GaAlO3 in #161
functional: PBE+D3(BJ)
computed maximum bandgap in the neighbourhood of the Fermi energy: 3.936 eV
computed gap between the highest occupied and lowest unoccupied levels: 3.936 eV
expt.: GaAlO3 (alloy, R-3c): band gap = 6.45 eV (film, XPS energy-loss onset)

Hg3Zn3Se3Te2S in P31m, B substituting for Zn, 1 in 9
functional: MACE-MPA-0 (machine-learned potential)
ΔE_sub: 2.65 eV

γ-TiAl in P4/mmm, (110) surface, 12.0 Å film
functional: DFT (PBE)
work function Φ: 4.08 eV

Hf2Zr4C3N3 in C2/m
functional: DFT (PBE)
computed energy gap: 0.00 eV

ordered Ge0.5Si4.5C in #156
functional: DFT (PBE)
formation enthalpy: 0.34 eV atom⁻¹

KSnO3 in #99
functional: SevenNet-l3i5 (machine-learned potential)
formation enthalpy: -1.24 eV atom⁻¹

Bi3SbTe6 in #8, point defect Br_{Te} (site 1 of 6), 1 in 18
functional: PET-OMat-S+D3(BJ) (machine-learned potential)
ΔE_sub: -0.73 eV

ordered MgS0.5Se0.5 in #156, (11-20) slab, 10.4 Å film
functional: PW91
electron affinity (EA): 3.32 eV

BN in #187
functional: rev-vdW-DF2
a: 2.511 angstrom
c-axis length: 6.478 angstrom
volumetric mass density: 2.331 g/cm³
mean NN distance: 1.449 angstrom
mean interlayer distance: 3.239 angstrom
expt.: a = 2.504, c = 6.661 Å (α, hexagonal); BN (cubic, F-43m): density = 3.49 g/cm³ (polycrystal, compact pressed at 2440 C, no residual graphitic BN, water immersion)

ZrTiTe2P, sheet
functional: PET-OMAD-S (machine-learned potential)
alloy formation energy referenced to the corresponding Ti2Te2P and Zr2Te2P sheets: 24.99 meV per atom

scheelite-type HfGeO4
functional: MACE-MPA-0 (machine-learned potential)
atomic volume: 10.6 Å³/atom
expt.: volume = 10.34 Å³/atom (diffraction)

ordered AlAs0.25Sb0.75 in #215
functional: PET-OMat-S (machine-learned potential)
formation enthalpy: -0.21 eV atom⁻¹

InGaAlAs3 in Imm2, (010) surface, 6.2 Å film
functional: PBE0@PBE
computed energy gap: 1.60 eV

SiGe3O8 in C2
functional: PET-OMat-S (machine-learned potential)
atomic volume: 15.5 Å³/atom

NiAg in #221, (110) slab, 17.0 Å film
functional: DFT (PBE)
net spin moment: 0.16 μB per atom

ordered Zr0.5Ti0.5Si, (100)-oriented film, about 8 Å thick (on the ordered crystal's own axes)
functional: WC
work function Φ: 3.76 eV

ordered In0.5Ga0.5P in #31, (100) slab, 6.0 Å film
functional: DFT (PBEsol)
mean NN distance: 2.385 angstrom
film thickness (nucleus to nucleus): 4.590 angstrom
shortest interatomic distance: 2.314 angstrom

Pt4Bi7Sb in #146
functional: DFT (r2SCAN)
atomic volume: 25.5 Å³/atom

ordered CdSe0.5Te0.5 in #156
functional: DFT-LDA
atomic volume: 30.1 Å³/atom

As2Te3, neutral Te vacancy (site 2 of 2) in a sheet, 30-atom cell
functional: HSE06@PBE
computed maximum bandgap in the neighbourhood of the Fermi energy: 1.696 eV
computed gap between the highest occupied and lowest unoccupied levels: 1.696 eV

ordered Sn0.25Ge0.75 in #160, (11-20) slab, 8.5 Å film, hydrogen-capped
functional: DFT (r2SCAN)
IP: 4.65 eV

ordered Sn0.375Si0.625 in #215
functional: DFT (PBEsol)
volumetric mass density: 4.119 g/cm³
mean NN distance: 2.468 angstrom
a: 5.850 angstrom
mean bond length at the Si site for 4-fold coordination: 2.508 angstrom
mean bond length at the Sn site for 4-fold coordination: 2.580 angstrom

YSc2N3 in #139
functional: PET-OMAD-S+D3(BJ) (machine-learned potential)
remark: without LO-TO splitting
ω_max(Γ): 617 cm^-1

GeSiCSn in #160, (11-20) slab, 11.2 Å film
functional: DFT (PBEsol)
mean NN distance: 2.062 angstrom
film thickness (nucleus to nucleus): 10.54 angstrom
shortest interatomic distance: 1.785 angstrom